With PW91, we obtain for RuMo (P4/mmm) a volume of 14.8 Å³/atom.
Calculations on CaGa6 (Pm-3m) with LDA yield a density of states within about 0.2 eV of the Fermi level of 0.245 states/eV per atom.
Calculations on VFeSr₂O₆ (P4/mmm) with PW91 yield a net magnetic moment of 0.29 μB/atom.
Calculations on Mo6IrAu (Pm-3) (+2% biaxial strain in the (110) plane) with PET-OMAD-S (machine-learned potential) yield an energy relative to the unstrained cell of 13.11 meV/atom and a mean in-plane stress, positive in tension of 6.787 GPa.
Calculations on NiAs-type nickel antimonide with r2SCAN (remark: doubtful: it includes the strain energy of another functional's geometry) yield a formation energy of -0.26 eV/atom. In experiments on NiSb (P63/mmc), the formation enthalpy is -66 kJ/mol (hexagonal, 298 K).
With r2SCAN, we obtain for B2 PtTi (external pressure of 9 GPa) a density of states within about 0.2 eV of the Fermi level of 1.286 states/eV per atom and a mean Fermi velocity of 4.191 10⁵ m/s.
Calculations on α-V2O5 (Pmmn) with PBE+D3(BJ) yield a lowest optical phonon at the zone centre (negative if imaginary) of 67.97 cm⁻¹, a mean electronic relative permittivity of 5.592 and a long-wavelength refractive index (mean over directions) of 2.365. Experiment gives it an electronic permittivity of 4 and a refractive index of 2.42.
With PBE+D3(BJ), we obtain for GaAlIn₄Se₃S₃ (Cm) ((001) biaxial strain, ε = -2%) a volume of 23.7 Å³/atom.
With PBEsol, we obtain for CrWN2 (P4/mmm) a net magnetic moment of 0.49 μB/atom.
With LDA, we obtain for a sheet of GeBi2STe3 (+1.5% uniaxial strain in its plane, at right angles to a shortest lattice vector) (remark: doubtful: the gap is so narrow that the bands may be inverted) a mean electron effective mass of 0.09 m_e.
Calculations on LaYH6O6 (P-6) (-2.4% biaxial strain in the (0001) plane) with r2SCAN yield a strain normal to the (0001) plane of 1.837 %.
Calculations on ordered CdS₀.₅Se₀.₅ (P6̄m2) with SevenNet-0 (machine-learned potential) yield a lowest optical phonon at the zone centre (negative if imaginary) of 49.37 cm⁻¹.
With HSE06@PBE, we obtain for Zn₂MgO₃ (P3m1) a calculated smallest direct gap of 3.000 eV. Measurements on Zn2MgO3 (alloy, P63mc) find a band gap of 3.99 eV (film, optical transmission).
With PBE, we obtain for Ga₂MgGeN₄ (Pmm2) a calculated band gap of 1.03 eV.
With GW (G₀W₀@PBEsol), we obtain for Al₂GaP₃ (I4̄m2) a calculated smallest direct gap of 2.568 eV.
Calculations on SnK₄S₄ (P4̄3m) with PBE (remark: without LO-TO splitting) yield a highest zone-center phonon frequency of 315 cm-1.